Calculated properties

1. NaInSe2 (R-3m): revPBE enthalpy of formation -0.76 eV/atom
2. α-GeSe: r2SCAN volume 24.8 Å³ per atom [expt.: volume = 22.91 Å³/atom (diffraction)]
3. RhGa3 (P42/mnm): optB88-vdW volume 18.0 Å³ per atom [expt.: RhGa3 (Cmc21): volume = 15.56 Å³/atom (diffraction)]
4. sphalerite-type CuF: r2SCAN enthalpy of formation -0.92 eV/atom
5. KLuW2O8 (C2/c): r2SCAN+D4 highest zone-centre mode frequency (LO/TO splitting included) 948 1/cm
6. CsCl-type LaAg (Pm-3m): PET-OMATPES (a learned potential that was trained on r2SCAN), at its own relaxed structure and not DFT's volume 27.8 Å³ per atom [expt.: volume = 26.58 Å³/atom (diffraction)]
7. Tl4PbTe3 (I4/mcm): r2SCAN+rVV10 enthalpy of formation -0.39 eV/atom
8. Zr2Ga (I4/mcm): OFR2 enthalpy of formation -0.52 eV/atom [expt.: formation enthalpy = -160.2 kJ/mol (powder, high-temperature direct synthesis calorimetry)]
9. galaxite (MnAl2O4): rev-vdW-DF2 spin moment at the Mn site 3.85 Bohr magnetons [expt.: ordered moment = 3.3 μB (spinel, for Mn, neutron diffraction)]
10. CsLiSO4 (Pnma): r2SCAN+D4 calculated electronic band gap 6.19 eV
11. NaInTe2 (I4/mcm): r2SCAN+rVV10 E_coh 2.93 eV/atom
12. AgAuTe4 (P2/c): OFR2 calculated electronic band gap 0.00 eV [expt.: band gap = 0 eV (metallic, no gap)]
13. smithsonite (ZnCO3): vdW-DF-cx enthalpy of formation -1.50 eV/atom [expt.: formation enthalpy = -812.78 kJ/mol, or -1.6848 eV/atom (smithsonite, 298 K)]
14. diopside (CaMgSi2O6) (C2/c): r2SCAN electronic dielectric constant 2.85
15. NaTl-type LiIn: AM05 bulk modulus B0 37 GPa [expt.: bulk modulus = 39 GPa (NaTl type)]
16. hcp Ho (P63/mmc): optB88-vdW cell length a 3.556 angstrom, c 5.532 angstrom [expt.: a = 3.576, c = 5.617 Å (hcp, 293 K)]
17. FeGa3 (P42/mnm): vdW-DF3-opt2 volume 15.8 Å³ per atom [expt.: volume = 16.12 Å³/atom (diffraction)]
18. α-MoO3 (Pnma): r2SCAN0 calculated minimum direct band gap 5.57 eV [expt.: MoO3 (orthorhombic alpha-MoO3, Pnma): smallest direct gap = 3.2 eV (nanostructure, diffuse reflectance spectroscopy)]
19. Mn7SiO12 (I41/acd): r2SCAN+D3 (remark: D3 may have made this false) enthalpy of formation -2.27 eV/atom [expt.: formation enthalpy = -4260 kJ/mol (braunite, 298.15 K)]
20. CaCuP2O7 (P21/c): revPBE+D3 (remark: of the electrons alone, at long wavelengths) optical index n 1.89, double refraction 0.202
21. LaIr2 (Fd-3m): HSE06 enthalpy of formation -0.81 eV/atom
22. tetragonal TlInTe2 (I4/mcm), on the r2SCAN+rVV10 structure: LC-ωPBE calculated minimum direct band gap 4.90 eV
23. Ba2CuTeO6 (C2/m): PBE0 (remark: in its own antiferromagnetic order) net spin moment 0.00 μ_B/atom
24. hexagonal Na3Sb (P63/mmc): PBE0 volume 29.1 Å³ per atom [expt.: volume = 29.48 Å³/atom (diffraction)]